First-principles data

Ta2Nb3P5 (C2/m) was studied in SevenNet-l3i5 (machine-learned potential) (remark: without LO-TO splitting), where its highest zone-center phonon equals 362 cm-1.
Within SevenNet-l3i5 (machine-learned potential), TiNb3S8 (No. 12) (remark: without LO-TO splitting) is found to have a highest zone-center phonon of 413 cm-1.
B20 iron monosilicide (-1% strain applied along the [001] axis) was studied in SevenNet-0 (machine-learned potential) (remark: without LO-TO splitting), where its highest zone-center phonon equals 404 cm-1. Measurements on unstrained FeSi (cubic B20, P213) find a highest zone-centre phonon of 454 cm⁻¹ (single crystal, 4 K, far-infrared reflectivity).
AlMnY (No. 129) (in the YMnSi lattice) was studied in PET-OMat-S (machine-learned potential) (remark: without LO-TO splitting), where its highest zone-center phonon equals 356 cm-1.
rock-salt PbSe (Fm-3m) (+1.6% uniaxial strain along [110]) was studied in DFT-PBEsol (remark: without LO-TO splitting), where its highest zone-center phonon equals 51 cm-1. As measured, unstrained PbSe (Fm-3m) has a zone-centre TO phonon of 44 cm⁻¹ (300 K).
Within DFT-PBE, ordered Sn0.5Ge0.25Si0.25 (No. 25) (remark: without LO-TO splitting) is found to have a highest zone-center phonon of 330 cm-1.
Within DFT-PBE, AlAgSc2 (No. 216) (remark: without LO-TO splitting) is found to have a highest zone-center phonon of 244 cm-1.
Within vdW-DF-C09, CuAu-I ordered In0.5Ga0.5As ((001)-plane biaxial strain: -0.75%) (remark: without LO-TO splitting) is found to have a highest zone-center phonon of 241 cm-1.
Within DFT-PBEsol, ScF3 (R-3c) (remark: without LO-TO splitting) is found to have a highest zone-center phonon of 637 cm-1. Measurements on ScF3 (Pm-3m) find a highest zone-centre phonon of 520 cm⁻¹ (powder, infrared absorption band).
Within DFT-r2SCAN, ordered Sc0.5Al0.5N (No. 166) (+3% strain applied along the [11-20] axis) (remark: without LO-TO splitting) is found to have a highest zone-center phonon of 693 cm-1.
WSiC2 (No. 160) was studied in DFT-PBEsol (remark: without LO-TO splitting), where its highest zone-center phonon equals 781 cm-1.
Within DFT-PBEsol, Zn6S5Se (P3m1) (remark: without LO-TO splitting) is found to have a highest zone-center phonon of 337 cm-1.